Computed values

Compound & Space group & System & Method & Theoretical band gap [eV] & expt. \\
\hline
Sr2YLuAg2Se6 & Cm & - & HISS+SOC & 1.8 & - \\
CaGeF$_{4}$ & Amm2 & - & HISS & 5.8 & - \\
AlB2-type HfB$_{2}$ & P6/mmm & +1% uniaxial deformation along [1$\bar{1}$00] & HSE06 & 0.0 & unstrained HfB2 (P6/mmm): band gap = 0 eV (a metal, no gap) \\
ZnTe & F-43m & -1% biaxial strain in the (001) plane & HSE06 & 2.3 & unstrained ZnTe (F-43m): band gap = 2.26 eV \\
epsilon-CoSi & - & +2.4% uniaxial deformation along [110] & HSE06 & 0.0 & - \\
TiS$_{2}$ & C2/m & with the lattice vectors of ZrS$_{2}$ & PBEsol & 0.2 & unstrained TiS2 (1T, P-3m1): band gap = 0.17 eV \\
CuZnAl4 & I41/amd & - & HISS & 0.0 & - \\
B4P3Sb & P3m1 & - & HSE12s & 0.5 & - \\
GaAlSc$_{6}$Si$_{4}$ & C2/m & -1.6% biaxial strain in the (001) plane & HSE06 & 0.0 & - \\
AuZn & P4/nmm & - & HSEsol & 0.0 & AuZn (CsCl type, Pm-3m): band gap = 0 eV (a metal, no gap) \\
VRuCoSi3 & R3m & +2% biaxial strain in the (0001) plane, other dimensions held & HISS & 0.0 & - \\
KN3 & R-3m & - & rev-vdW-DF2 & 3.9 & - \\
CsAlTe2 & C2/c & - & LC-ωPBE & 7.3 & - \\
IrPS & Pmn21 & - & LDA & 1.1 & - \\
Ge$_{5}$S$_{4}$Se & I4/mmm & - & HISS & 0.4 & - \\
La$_{2}$Sc$_{2}$InN$_{5}$ & R3m & with the lattice vectors of Y$_{2}$Sc$_{2}$InN$_{5}$ & HISS & 1.4 & - \\